First-principles data

With HSE, we obtain for Sr2CdAs2 in Cmc21 a theoretical energy gap of 1.25 eV.
Calculations on half-Heusler LiInSn in F-43m (no spin) with r2SCAN+rVV10 yield a theoretical energy gap of 0.00 eV.
As measured, AgGaSnSe4 (tetragonal) has a band gap of 1.7 eV. With HSE, we obtain for AgGaSnSe4 in I-4 a theoretical energy gap of 1.86 eV.
Calculations on UZrN2 in R-3m with r2SCAN+rVV10 yield a theoretical energy gap of 0.00 eV.
With DD-RSH-CAM with spin-orbit coupling, we obtain for pyrite-type magnesium ditelluride in Pa-3, #205 a theoretical energy gap of 1.85 eV.
Calculations on Ca3GeH2 in Cmcm with HSE yield a theoretical energy gap of 0.80 eV.
In experiments on CdTe0.2S0.8 (alloy, wurtzite, P63mc), the optical gap is 2.0 eV (film, direct allowed transition, optical transmission). With HSE, we obtain for ordered CdTe0.2S0.8 in I-4m2, #119 a theoretical energy gap of 1.34 eV.
Calculations on double perovskite LiBa2ReO6 in Fm-3m, #225 with HSE yield a theoretical energy gap of 3.25 eV.
With HSE, we obtain for Ag8InAl7O16 in P-3m1 a theoretical energy gap of 2.65 eV.
With r2SCANh, we obtain for Ti12Sn3SiO32 in C2, #5 a theoretical energy gap of 3.68 eV.
Calculations on SrAl2As2 in P63/mmc, #194 with r²SCAN yield a theoretical energy gap of 0.45 eV.
Calculations on PbZnB2O5 in C2 with r2SCAN+rVV10 yield a theoretical energy gap of 3.95 eV.
Calculations on Sc6Zr2O in C2/m, #12 with r²SCAN yield a theoretical energy gap of 0.00 eV.
With r²SCAN, we obtain for Zr4AlSi in I422, #97 a theoretical energy gap of 0.00 eV.
Experimentally, Sr2SiS4 (P21/m) has a band gap of 4.35 eV (monoclinic P21/m, powder, diffuse reflectance). With HSE, we obtain for Sr2SiS4 in P21/m, #11 a theoretical energy gap of 3.96 eV.
Calculations on CuZn2AlS4 in I-42m, #121 with HSE yield a theoretical energy gap of 3.09 eV.
Calculations on RuSi31 in Cm with HSE yield a theoretical energy gap of 1.32 eV.
With HSE, we obtain for Cs2PbTe2 in Ibam a theoretical energy gap of 2.14 eV.
With DD-r2SCANH with spin-orbit coupling, we obtain for α-potassium lutetium double tungstate a theoretical energy gap of 6.00 eV.
Calculations on AgGeSiP3 in Cc with DD-RSH-CAM with spin-orbit coupling yield a theoretical energy gap of 0.50 eV.
Calculations on Ge2SiO6 in Ibam, #72 with HSE yield a theoretical energy gap of 5.90 eV.
Calculations on Pb3TiO5 in P21, #4 with HSEsol yield a theoretical energy gap of 3.44 eV.
Calculations on Ba2ZnO3 in Pnma, #62 with HSE yield a theoretical energy gap of 4.02 eV.
Calculations on TlAgSe in Pnma, #62 with HSE yield a theoretical energy gap of 1.07 eV.
With HSE, we obtain for aluminium monotelluride in P-3m1, #164 a theoretical energy gap of 1.50 eV.
Calculations on KLiSe in P4/nmm with r2SCAN+rVV10 yield a theoretical energy gap of 3.22 eV.
With r²SCAN, we obtain for LaRh2Zn4 in I4/mmm a theoretical energy gap of 0.00 eV.
Calculations on NaGeSbTe3 in P3m1, #156 with r²SCAN yield a theoretical energy gap of 0.99 eV.
With HSE, we obtain for LiMgSb in P63mc, #186 a theoretical energy gap of 1.60 eV.
With HSE, we obtain for C6O3N6 in P63/m a theoretical energy gap of 5.36 eV.
With HSE, we obtain for In6MoO12 in R-3, #148 a theoretical energy gap of 3.67 eV.
With DD-r2SCANH with spin-orbit coupling, we obtain for Ag2WSe4 in I-42m, #121 a theoretical energy gap of 1.87 eV.